DFT results

DFT-r2SCAN run on orthorhombic Ni3PtAl4 [No. 47], same cell size and shape as Ru3PtAl4 (remark: without LO-TO splitting) finished: highest phonon wavenumber at q = 0 (without LO–TO splitting) = 310 cm^-1
optB86b-vdW run on tetragonal Fe5Al4Si [No. 123] finished: calculated E_gap = 0.0 eV
DFT-HSE06 run on orthorhombic Cu2ZnSiS2Se2 [No. 42] finished: calculated E_gap = 2.0 eV
MACE-MPA-0 (machine-learned potential) run on tetragonal GeS2 [No. 122], -1.2% axial strain in the [110] direction finished: average volume per atom = 25 Å3/atom [experimental value: unstrained GeS2 (I-42d): volume = 22.88 Å³/atom (diffraction)]
MS-PBEl run on orthorhombic ordered GaAs0.25Sb0.75 [No. 38] finished: average volume per atom = 28 Å3/atom
DFT-PBEsol run on rhombohedral Ca3SiO5, -2.4% isotropic strain within the (10-10) plane finished: min. optical phonon freq. at Γ (imag. as negative) = 49.54 cm^-1
DFT-r2SCAN run on LaCo3B2 [P6/mmm] finished: average volume per atom = 11 Å3/atom
EAM (force field) run on purple plague (AuAl2) [No. 225], -1% isotropic strain within the (111) plane finished: average volume per atom = 20 Å3/atom [experimental value: unstrained AuAl2 (Fm-3m): volume = 18.00 Å³/atom (diffraction)]
WC run on tetragonal BaPtTe [No. 109] finished: enthalpy of formation = -1.1 eV atom⁻¹
r²SCAN+D3(BJ) run on orthorhombic ordered CuSn0.5Si0.5O3 [No. 25] (remark: not the ground state; without LO-TO splitting) finished: highest phonon wavenumber at q = 0 (without LO–TO splitting) = 956 cm^-1
HSE06+BSE run on tetragonal LiMg2AlTe4 [No. 121], P = 1.5 GPa finished: refractive index at 589 nm including excitonic effects = 2.683
DFT-PBEsol run on cubic VO2 [No. 225], same cell size and shape as CrO2 finished: min. optical phonon freq. at Γ (imag. as negative) = 98.72 cm^-1